compound; symmetry; system; experiment; theory; computed VBM–CBM gap [eV]
2H-MoTe2; P6_3/mmc, no. 194; free-standing 2D crystal, N = 2 layers; MoTe2 (1H hexagonal monolayer, P63/mmc): band gap = 1.9 eV (monolayer, film, 9 K, scanning tunneling spectroscopy); DFT-PBEsol; 0.94
(100) tetragonal Al2Ga3P5 surface; I-4m2, no. 119; film thickness 7.8 Å; -; DFT (LDA); 1.24
Cs3P2Br7Cl2; Cm; -; -; PBEsol+D3(BJ); 1.77
monoclinic In3GaSe3S; Pm, no. 6; free-standing 2D crystal, N = 2 layers; -; HSE06@PBE; 1.84
(11-20) rhombohedral AuAgI2 surface; R3m, no. 160; film thickness 4.6 Å; -; DFT-PBEsol; 1.55
CuPt-ordered GaAlAs2; R3m, no. 160; -; -; HSE06@PBE; 1.61
monoclinic InGa3Se4; Cm, no. 8; free-standing 2D crystal, N = 2 layers; -; HSE06@PBE; 2.06
α-GeSe; -; -; band gap = 1.0 eV (single crystal, optical absorption); HSE06@PBE; 1.15
(11-20) trigonal CdHgSe2 surface; P3m1, no. 156; film thickness 4.3 Å; -; DFT-PBEsol; 1.72
3C-SiC; F-43m, no. 216; -; band gap = 2.36 eV (3C, 298 K); GW (G0W0@PBE); 2.09
YTi2Ga4; I4/mmm; (101) surface, 12.5 Å film; -; optB88-vdW; 0.00
(010) monoclinic SiGe2N4 surface; P2_1/m, no. 11; film thickness 7.6 Å; -; MS2; 1.17